C28H22O2S4 (P21/c), at 2 GPa by r2SCAN+rVV10 -> volume 9.4 A^3/atom; vs observed: C28H22O2S4 (P21/c) at ambient pressure: volume = 10.96 Å³/atom (173 K, diffraction)
Sr₃Ca₃Zn₂ (Pmm2, #25) by PET-OMat-S (machine-learned potential) -> min. optical phonon freq. at Γ (imag. as negative) 54.97 1/cm
Ag₁₂In₃Bi (Im-3m, #229), -1.2% uniaxial strain parallel to [001] by PBEsol -> volume 18.2 A^3/atom
BiGa₂AlN₄ (C2, #5) by PBEsol (remark: doubtful: it relaxed to a cell whose proportions differ from the given one's by over 8%) -> volume 13.0 A^3/atom
K₂ZnSnSe₄ (I-42m, #121) by PBEsol (remark: doubtful) -> CBM effective mass 0.45 mₑ
MoRh₆Sn (P4/mmm, #123) by PBEsol -> volume 14.4 A^3/atom
Pd₃Sb₂Sn₃ (R-3m, #166) by PBEsol -> volume 21.0 A^3/atom
Y₆MoO₁₂ (R-3, #148) by HSE06 -> E_f -3.46 eV per atom